GeSi8C3 (P3m1, no. 156) by DFT-r2SCAN -> volume per atom 15.0 Å³/atom
PtNi2CuCo4 (P4mm, no. 99) by DFT-r2SCAN -> volume per atom 11.6 Å³/atom
Zr3PdNiCuAl3 (P-6, no. 174), (11-20) in-plane biaxial strain of +1.5% by DFT-HSE06 -> volume per atom 16.9 Å³/atom
HfZrIr6B (F-43m, no. 216), (001) in-plane biaxial strain of -1.5% by SevenNet-0 (machine-learned potential) -> volume per atom 14.7 Å³/atom
In4Se3S2 (C2/m, no. 12) by DFT-r2SCAN -> volume per atom 24.8 Å³/atom
KO (Cmce, no. 64) by DFT-PBEsol -> volume per atom 18.6 Å³/atom; vs lab value: volume 19.10 Å³/atom (diffraction)
Ir8Ni3 (C2/m, no. 12) by SOGGA11 -> volume per atom 13.6 Å³/atom
YTiTaO6 (P-31c, no. 163) by PBE0 -> volume per atom 12.4 Å³/atom
CrVZrN3 (P3m1, no. 156) by PET-OMat-S (machine-learned potential) -> volume per atom 9.9 Å³/atom
W2MoCo2Ni7 (C2/m, no. 12), (010) in-plane biaxial strain of -4.5% by CHGNet 0.3.0 (machine-learned potential) -> volume per atom 11.5 Å³/atom
TiZrO4 (C2/m, no. 12), uniaxially strained by -3% along [001] by DFT-r2SCAN -> volume per atom 13.2 Å³/atom
AsSeO (I4/mmm, no. 139) by PBEsol+D3(BJ) -> volume per atom 15.7 Å³/atom
A15 Nb3Sn by rSCAN -> volume per atom 18.6 Å³/atom; vs lab value: volume 18.64 Å³/atom (diffraction)
Na3InCl6 (R3, no. 146), at 3 GPa by DFT-PBEsol -> volume per atom 22.5 Å³/atom
Cd5S2Se3 (I4/mmm), -1.2% uniaxial strain along [001] by WC -> volume per atom 21.3 Å³/atom
cubic perovskite BaBiO3, at 2 GPa by DFT-PBEsol -> volume per atom 16.3 Å³/atom; vs lab value: BaBiO3 (C2/m) at ambient pressure: volume 16.51 Å³/atom (diffraction)